DFT results

CuZn2GaS4 [I-42m]; r2SCAN meta-GGA; magnetic moment per atom 0.0 μ_B/atom
tetragonal Cs2NiVCl6 [I4/mmm]; DFT (PBE); largest atomic magnetic moment 2.06 μB; magnetization 0.00 T; absolute spin polarisation at the Fermi level 0.0 %; energy gain of the FM state over the most stable alternative spin configuration -0.4 meV per magnetic atom
tavorite-type LiAl(PO4)F; HSE06 hybrid DFT; computed minimum direct band gap 8.21 eV
orthorhombic KCuHfS3 [Cmcm]; r2SCAN meta-GGA; volumetric mass density 4.89 g/cm³; energy relative to competing phases -74 meV per atom; atomisation energy per atom 4.81 eV per atom
triclinic NbSiSe4I4 [P-1]; r²SCAN+rVV10; magnetic moment per atom 0.0 μ_B/atom
orthorhombic BaLu2CdO5 [Cmcm]; r2SCAN meta-GGA; volumetric mass density 8.46 g/cm³; energy relative to competing phases 25 meV per atom; atomisation energy per atom 5.92 eV per atom
monoclinic K14Co8O23 [C2/m]; r²SCAN+U; magnetic moment per atom 0.0 μ_B/atom
hexagonal LaYPd6 [P63/mmc]; r2SCAN meta-GGA; formation energy -0.8 eV per atom
monoclinic Tl3InCl6 [P21/c], gap: HSE06; the Bethe-Salpeter equation (on r²SCAN's bands); BSE binding energy of the lowest singlet exciton 0.564 eV; ΔE_ST 155.4 meV
tetragonal CaEuAlO4 [I4mm]; r2SCAN meta-GGA; largest atomic magnetic moment 6.00 μB; magnetization 0.87 T; energy gain of the FM state over the most stable alternative spin configuration 2 meV per magnetic atom
CoPt2O6 [P42/mnm]; r²SCAN+U; largest atomic magnetic moment 2.92 μB; magnetization 0.61 T; absolute spin polarisation at the Fermi level 34 %; energy gain of the FM state over the most stable alternative spin configuration 8 meV per magnetic atom
monoclinic Tl2HgO2 [C2/m]; r²SCAN+rVV10; formation energy -0.6 eV per atom
orthorhombic Cu3PSe4 [Pmn21]; r²SCAN+rVV10; volumetric mass density 5.55 g/cm³; energy relative to competing phases -25 meV per atom; atomisation energy per atom 3.54 eV per atom
tetragonal OsGaAl2 [P42/mnm], spin-unpolarized; DFT (PBE); computed minimum direct band gap 1.12 eV
triclinic CuSnF6 [P-1]; optB86b-vdW; average volume per atom 13 Å³/atom; vs lab value: volume = 13.44 Å³/atom (diffraction)
AgFeCl3 [R3c]; HSE06 hybrid DFT; computed minimum direct band gap 3.58 eV
cubic Cs2NaVCl6 [Fm-3m], double counting: following, kelvin: 1200; PBEsol+DMFT at 1200 K, paramagnetic; maximum persistent local moment μ_loc (one Cartesian component, paramagnetic DMFT) 2.0 μB; largest DMFT instantaneous on-site magnetic moment (z component) 2.23 μB
tetragonal Ba2HfS4 [I4/mmm]; HSE06 hybrid DFT; computed band gap E_g 1.6 eV
Zn2AlAsTe2 [P3m1]; HSE06 hybrid DFT; computed minimum direct band gap 1.74 eV
triclinic Na2Ho3F11 [P1]; HSE06 hybrid DFT (remark: 4f levels left out); computed band gap E_g 9.2 eV
rhombohedral PbPd2O6 [R-3]; r²SCAN+rVV10; formation energy -0.6 eV per atom
K4SnO4 [P-1]; DFT (PBE); computed minimum direct band gap 2.42 eV
SrRhP [P63/mmc]; DFT (PBEsol); average volume per atom 21 Å³/atom
Cs4Pb9 [I4mm]; DFT (PBE); average volume per atom 50 Å³/atom
orthorhombic CePtSi2 [Cmcm]; DFT (PBE); formation energy -1.0 eV per atom
trigonal SmAgS2 [P-3m1]; vdW-DF-cx; volumetric mass density 6.20 g/cm³
rhombohedral NH4SnI5 [R3m], spin-unpolarized; r2SCAN meta-GGA; average volume per atom 35 Å³/atom
Zn2AuGaTe4 [P-42c]; r²SCAN+rVV10; magnetic moment per atom 0.0 μ_B/atom
CsCo4GaSe6 [F222]; r2SCAN meta-GGA; magnetic moment per atom 0.0 μ_B/atom
rhombohedral KC2N3 [R3]; r²SCAN+rVV10; magnetic moment per atom 0.0 μ_B/atom
tetragonal MgTa2Si2 [P4/mbm]; r2SCAN meta-GGA; bulk modulus B_0 164 GPa
monoclinic Li2SiTeO6 [C2]; r²SCAN+rVV10; volumetric mass density 4.41 g/cm³; energy relative to competing phases 28 meV per atom; atomisation energy per atom 4.86 eV per atom